DFT results

formula, space group, system, method, bulk resistivity at room temperature [uOhm cm], lab value
tetragonal TiTaW2, "P4mm, #99", -, r²SCAN, 21.1, -
cubic Ti3AlB, "Pm-3m, #221", -, r²SCAN, 42.7, -
AlB2-type ZrB2, -, -, PBEsol, 4.8, "resistivity 10 μΩ cm (AlB2-type hexagonal, ceramic, 300 K, four-probe ac resistivity)"
cubic K, "Im-3m, #229", -, r²SCAN, 3.4, resistivity 6.15 μΩ cm (DC)
cubic Ta, "Im-3m, #229", "(001) in-plane biaxial strain of +1%, no out-of-plane cell relaxation", r²SCAN, 15.7, unstrained Ta (Im-3m): resistivity 13.1 μΩ cm (293 K)
ε-TiH2, I4/mmm, +1.12% shear strain between [001] and [110], r²SCAN, 21.4, "unstrained TiH2 (Fm-3m): resistivity 71 μΩ cm (polycrystal, 298 K, AC impedance at 10 Hz)"
AlB2-type TaB2, -, under +3.6% shear between [1-100] and [0001], PBEsol, 10.1, "unstrained TaB2 (P6/mmm): resistivity 14 μΩ cm (295 K, handbook value)"
cubic TaMo, "Pm-3m, #221", -, r²SCAN, 4.8, -
NiAs-type PtSn, -, ε_biax = -1.2% in the (0001) plane, PBEsol, 7.6, -
HfNbC2, P4/mmm, -, PBEsol, 18.5, -
cubic SrPt2, "Fd-3m, #227", -, r²SCAN, 27.0, -
rock-salt ScS, -, -, r²SCAN, 34.3, resistivity 20 μΩ cm (300 K)